We ran PBE+D3(BJ) on LiAsO2 [R-3m] and found that its formation energy is -1.26 eV/atom.
We ran SCAN on rhombohedral ordered AlTe₀.₅S₀.₅ [R-3m] and found that its electronic density of states near the Fermi level (within about 0.2 eV) is 0.448 states/eV per atom and its average Fermi velocity is 7.496 10⁵ m/s.
When tetragonal ordered MgS₀.₅Se₀.₅ [P4/mmm] (under uniaxial strain of +1.5% in the [110] direction) is calculated with DFT-PBEsol (remark: without LO-TO splitting), the ω_max(Γ) is 270 cm⁻¹.
We ran DFT-PBE on orthorhombic Hf₃Ti₂NbN₆ [Amm2] and found that its maximum first-shell bond length around nitrogen is 2.257 Å.
When InAlPAs [Pmm2] is calculated with DFT-PBEsol, the effective mass of electrons is 0.10 m_0.
When CuAu-type Ga₀.₅In₀.₅P (biaxially strained by +0.8% in the (001) plane) is calculated with GFN1-xTB (tight binding), the atomic volume is 24.2 Å3/atom.
As measured, Cu (Fm-3m) has a shear modulus of 48 GPa (bulk), a Young's modulus of 117 GPa (bulk material), a C11 of 168.4 GPa (fcc) and a C12 of 120.9 GPa (fcc, 300 K, electromagnetic acoustic resonance). We ran DFT-PBE on Cu and found that its electronic density of states near the Fermi level (within about 0.2 eV) is 0.306 states/eV per atom, its average Fermi velocity is 10.79 10⁵ m/s, its Hill shear modulus is 53.23 GPa, its aggregate Young's modulus Y (VRH) is 142.0 GPa, its stiffness matrix element C11 is 179.1 GPa and its stiffness matrix element C12 is 124.2 GPa.
We ran PBE0@PBE on Mg3Cd2Zn3Te8 [Cmm2] and found that its computed direct gap Eg,dir is 2.927 eV.
When RbFeCl4 [P4/mmm] is calculated with DFT-PBEsol (remark: doubtful), the effective mass of electrons is 3.46 m_0.
When tetragonal Sr₂Hf₂O₅Te [I422] (external pressure of 4 GPa) is calculated with DFT-r2SCAN, the atomic volume is 16.1 Å3/atom.
We ran HSE06@PBE on hexagonal AlBNP [P-6m2] (external pressure of 2 GPa) and found that its computed direct gap Eg,dir is 1.214 eV.
We ran DFT-PBE on tetragonal Y₃MnCo₂ [I4₁/amd] and found that its net spin moment is 0.00 μB per atom.
We ran DFT-PBEsol on rhombohedral CeC₃O₆H₃ [R3m] (biaxially strained by -1% in the (0001) plane) (remark: doubtful) and found that its electronic density of states near the Fermi level (within about 0.4 eV) is 0.512 states/eV per atom.
When monoclinic Sn₂Ge₂SeTe₃ [Cm] (under uniaxial strain of -3% in the [001] direction) is calculated with HSE06@PBE, the computed electronic band gap is 0.47 eV.
When unstrained GaAs (F-43m) is measured, the volume is 22.59 Å³/atom (diffraction). We ran revPBE on GaAs (under uniaxial strain of -4.5% in the [111] direction) and found that its atomic volume is 23.8 Å3/atom.
We ran DFT (LDA) on In2BP2As [P-3m1] and found that its ρ is 6.131 g/cc, its ⟨dNN⟩ is 2.591 Å, its lattice constant a is 3.108 Å, its lattice constant c is 12.22 Å and its B-site bond length averaged over the 6 nearest neighbours is 2.124 Å.